DFT results

SrPbTi2O6 (P4/mmm), +1% biaxial strain in the (001) plane / LDA / volume per atom 11.8 Å³ per atom
GaB4N5 (R3m), -1% biaxial strain in the (10-10) plane / GFN1-xTB (tight binding) / volume per atom 6.9 Å³ per atom
CuAgTi2 (P4mm) / GGA-PBE / volume per atom 15.8 Å³ per atom
anti-PbCl2-type rubidium sulfide / PET-OMAD-S (machine-learned potential) / volume per atom 34.1 Å³ per atom [observed: Rb2S (Fm-3m): volume = 37.31 Å³/atom (diffraction)]
W2Pb6O10Br3Cl (Amm2), uniaxial strain ε = +2% along [001] / GGA-PBE / volume per atom 20.3 Å³ per atom
Ga2Nb3Ta3 (Pmm2) / PET-MAD-S 1.6 (machine-learned potential) / volume per atom 17.3 Å³ per atom
Ruddlesden–Popper Ti3La2Li2O10, P = 4 GPa / PET-OMAD-S (machine-learned potential) / volume per atom 11.0 Å³ per atom
IrNi3Si4 (Pm) / GGA-PBE / volume per atom 12.9 Å³ per atom
Ga2BaAs2 (P21/c), (001) plane strained biaxially by -1.2% / PET-OMat-S (machine-learned potential) / volume per atom 26.6 Å³ per atom [observed: unstrained Ga2BaAs2 (P21/c): volume = 25.62 Å³/atom (200 K, diffraction)]
Sb2WSe6 (Aea2) / PET-OMAD-S (machine-learned potential) / volume per atom 26.2 Å³ per atom
manganese telluride (MnTe) (Cmcm), (001) plane strained biaxially by +3% / GGA-PBEsol / volume per atom 21.9 Å³ per atom [observed: unstrained MnTe (P63/mmc): volume = 25.70 Å³/atom (300 K, diffraction)]
CuPt-ordered AlGaAs2 / PET-OMat-S+D3(BJ) (machine-learned potential) / volume per atom 22.9 Å³ per atom